At the PET-OMAD-S (machine-learned potential) level, BaCaLa2Rh (P4/mmm) shows a heat of formation of -0.23 eV atom⁻¹.
At the GGA-PBEsol level, ordered Ge0.5Sn0.5VC (P3m1) (in the GeSi2C2Sn lattice) (remark: without LO-TO splitting) shows a highest-frequency Γ mode without LO–TO splitting of 684 cm⁻¹.
At the PET-OMat-S (machine-learned potential) level, AlBN2 (Pmn21) (P = 12 GPa) shows a directionally averaged lattice thermal conductivity κ_L at room temperature of 90.64 W/(m K) and an average lattice thermal conductivity of the isotopically pure crystal at room temperature of 92.87 W/(m K).
According to r²SCAN, InGa5BAs7 (R3m) (-3% uniaxial strain along [0001]) has an average strain perpendicular to the loading direction of 0.653 %.
According to GFN1-xTB (tight binding), h-BN (P63/mmc) (P = 6 GPa) has an atomic volume of 7.8 Å³/atom. Experimentally, BN (P63/mmc) at ambient pressure has a volume of 9.04 Å³/atom (diffraction).
According to r²SCAN-L, LaLuO3 (Pnma) (+2% isotropic strain within the (001) plane) has a calculated band-gap energy of 4.41 eV. When unstrained LaLuO3 (perovskite, Pnma) is measured, the optical gap is 5.6 eV.
According to SevenNet-l3i5+D3(BJ) (machine-learned potential), Ba2LuO3F (P4/nmm) (remark: without LO-TO splitting) has a highest-frequency Γ mode without LO–TO splitting of 571 cm⁻¹.
According to r²SCAN, HfTaMn2 (P4/mmm) has a density of states within about 0.4 eV of the Fermi energy of 0.734 states/eV per atom, a spin polarisation near the Fermi level of -51.94 % and a largest local spin magnetic moment μ_spin of 0.545 Bohr magnetons.
At the r²SCAN level, AgZnAlSe3 (Cm) shows a lowest q = 0 optical phonon frequency ν_opt (minus sign if imaginary) of 37.88 cm⁻¹.
At the r²SCAN level, RbTlHgS2 (P2/c) shows a direction-averaged optical dielectric constant of 4.618 and a zero-frequency electronic refractive index (directional average) of 2.149.
According to MS0, Co8B3C (P422) (remark: doubtful) has a heat of formation of -0.03 eV atom⁻¹.
At the GGA-PBEsol level, SrNiGe3 (I4mm) shows a density of states within about 0.2 eV of the Fermi energy of 0.330 states/eV per atom, a Hill shear modulus of 45.29 GPa, a Young's modulus (Voigt–Reuss–Hill average) of 115.4 GPa, a second-order elastic constant C11 of 134.1 GPa, a second-order elastic constant C12 of 60.02 GPa and a second-order elastic constant C13 of 59.00 GPa.